Computed values

1. C9H14Br2O2 (No. 2): r²SCAN+rVV10 volume per atom 9.6 Å^3/atom
2. LiYPtSn (No. 216): r2SCAN volume per atom 18.8 Å^3/atom
3. Pb3CdI2Cl6 (No. 12): r²SCAN+rVV10 volume per atom 33.0 Å^3/atom
4. NdRhIn5 (P4/mmm): r2SCAN volume per atom 23.5 Å^3/atom
5. Ba2Sr3Sb4 (No. 14): r²SCAN+rVV10 volume per atom 37.0 Å^3/atom
6. TiTa2W3 (No. 123): r2SCAN volume per atom 16.5 Å^3/atom
7. Pt5Cu3 (No. 1): r2SCAN volume per atom 14.0 Å^3/atom
8. Ba11Os4O24 (No. 88): r2SCAN volume per atom 16.1 Å^3/atom
9. CuV2Se4 (No. 227): r2SCAN volume per atom 20.1 Å^3/atom
10. lead manganite (PbMnO3) (No. 13): r²SCAN+U+rVV10 volume per atom 14.1 Å^3/atom
11. RbSmCdSe3 (Cmcm): r²SCAN+rVV10 volume per atom 30.1 Å^3/atom
12. CaBiNiO5 (No. 14): r²SCAN+U volume per atom 15.1 Å^3/atom
13. CsK2AlF6 (No. 14): r2SCAN volume per atom 17.3 Å^3/atom
14. C13H18ClNO2S (No. 2): r²SCAN+rVV10 volume per atom 9.0 Å^3/atom
15. WI2Cl2 (Cmmm): r²SCAN+U+rVV10 volume per atom 30.7 Å^3/atom
16. Zr5BiAs2 (I4/mcm): r2SCAN volume per atom 20.8 Å^3/atom
17. K2PuHfSe4 (No. 10): r²SCAN+rVV10 volume per atom 27.5 Å^3/atom
18. YZnSbO (No. 129): r2SCAN volume per atom 19.5 Å^3/atom
19. Ca2CuAuAs2 (No. 187): r2SCAN volume per atom 21.3 Å^3/atom
20. La4Mg3Fe2 (No. 10): r2SCAN volume per atom 27.9 Å^3/atom
21. Ba7Sn3O2 (Cmmm): r2SCAN volume per atom 33.5 Å^3/atom
22. WMo (No. 65): r2SCAN volume per atom 15.8 Å^3/atom
23. pašavaite (Pd3Pb2Te2): r2SCAN volume per atom 24.5 Å^3/atom; vs experiment: volume = 23.04 Å³/atom (diffraction)
24. Y2Sc2Ge2O (No. 139): r2SCAN volume per atom 19.8 Å^3/atom